Calculated properties

At the DFT (PBE) level, Ga4AlAs5 (I-4m2, no. 119) (with the lattice vectors of Ga4AlP5) (remark: doubtful) shows an effective mass of electrons of 0.30 mₑ.

According to PET-OMAD-S (machine-learned potential), LiTaSe3 (R-3c, no. 167) has a wavenumber of the lowest-lying optical phonon at the Brillouin zone centre (negative if imaginary) of -183.6 cm-1.

At the DFT (PBE) level, a sheet of WNbS3Se (-1.5% uniaxial strain in its plane, at right angles to a shortest lattice vector) shows a DOS within ~0.2 eV of E_F of 0.529 states/eV per atom, an elastic strain energy of 2.783 meV atom⁻¹ and a uniaxial stress (tension positive) of -1.644 N/m.

According to DFT (PBEsol), PdAu2Sn (P3m1, no. 156) (external pressure of 8 GPa) has a DOS within ~0.2 eV of E_F of 0.310 states/eV per atom.

According to PET-OMat-S (machine-learned potential), Cu5S2Se2Te (R3m, no. 160) has a bulk modulus K of 72 GPa.

According to r2SCAN meta-GGA, Sn2SeTe (P4/mmm, no. 123) (external pressure of 1.5 GPa) has a G_VRH of 31.33 GPa, a modulus of elasticity (Hill average) of 78.75 GPa, a stiffness matrix element C11 of 94.32 GPa, a stiffness matrix element C12 of 59.07 GPa, a stiffness matrix element C13 of 8.17 GPa and a stiffness matrix element C33 of 146.2 GPa.

At the PET-OMat-S (machine-learned potential) level, Nb2O5 (Pmmn) (-3% biaxial strain in the (010) plane, other dimensions held) shows an elastic strain energy of 27.66 meV atom⁻¹ and a mean in-plane stress (negative in compression) of -11.17 GPa.

According to PET-OMat-S (machine-learned potential), NiCoRuAl3 (P4mm, no. 99) has a formation energy per atom of -0.64 eV/atom.

At the rev-vdW-DF2 level, Cr2OSeBr2 (Pmm2) shows an average volume per atom of 20.6 Å3/atom.

At the DFT-LDA level, CoNiSi4 (R-3m, no. 166) ((10-10) in-plane biaxial strain of -2%) shows a calculated E_g of 0.00 eV.

At the r2SCAN meta-GGA level, NbWSe4 (P-6m2, no. 187) ((0001) in-plane biaxial strain of +3.6%) shows a DOS within ~0.2 eV of E_F of 0.478 states/eV per atom.

At the DFT (PBE) level, zirconium titanate (I-4m2, no. 119) (uniaxial [001] strain of -1.5%) shows a calculated E_g of 2.14 eV. Experiment gives unstrained ZrTiO4 (alloy, Pbcn) a band gap of 3.65 eV (diffuse reflectance at room temperature).